Computed values

MS0 predicts that Pt2NiRu5 [I4/mmm] has a density of states within about 0.2 eV of the Fermi level of 1.062 states/eV per atom.

PET-OMat-S (machine-learned potential) gives Ir2RhCu [P4mm, #99] an elastic constant C44 of 156.0 GPa, a Poisson's ratio (Hill average) of 0.270, a longitudinal speed of sound in a polycrystal of 5.032 km/s, a transverse speed of sound in a polycrystal of 2.826 km/s and an elastic Debye temperature of 390.1 K.

r2SCAN predicts that Hf4SnPbAs6 [I-42m, #121] (biaxially strained by +1.6% in the (100) plane) (remark: doubtful) has a density of states within about 0.4 eV of the Fermi level of 0.396 states/eV per atom and an energy relative to the unstrained cell of 7.951 meV/atom.

LDA predicts that ordered Sn0.5Ge1.5C [P3m1, #156] (under 7.5 GPa pressure) (remark: without LO-TO splitting) has a highest zone-center phonon frequency of 690 cm⁻¹.

vdW-DF2 gives LaZrCo2Si2 [P-3m1, #164] a volume of 19 Å³ per atom.

HSE06 gives AuZn2Ga [P4/mmm, #123] a formation energy of -0.1 eV per atom.

r2SCAN predicts that TiZrSnC [P-6m2, #187] has a resistivity from phonons at 300 K (in the basal plane) of 13.94 μΩ cm, a resistivity from phonons at 300 K (along c) of 53.08 μΩ cm, an electron-phonon coupling constant λ of 0.331 and an electrons' mean free path at 300 K of 8.120 nm.

PET-OMat-S (machine-learned potential) predicts that CdTe has a volume of 36 Å³ per atom. When it is measured, the volume is 34.01 Å³/atom (diffraction).

r²SCAN+SOC predicts that CsCl-type RhMn has a net magnetic moment of 2.1 μB per atom.

rVV10 predicts that Y2AlInBr8 [P-1] has a bulk modulus of 16 GPa.

r2SCAN gives Cs2AuAs [Cmcm] (at 4 GPa) a lattice constant a of 10.61 Å, a lattice constant b of 7.658 Å, a lattice constant c of 6.228 Å, a density of 7.055 g/cm³, a mean distance to the nearest neighbour of 3.017 Å and a shortest distance from As to its first shell of neighbours of 2.485 Å.

PBEsol gives Na2ZnSnSe2S2 [C2] a volume of 26 Å³ per atom.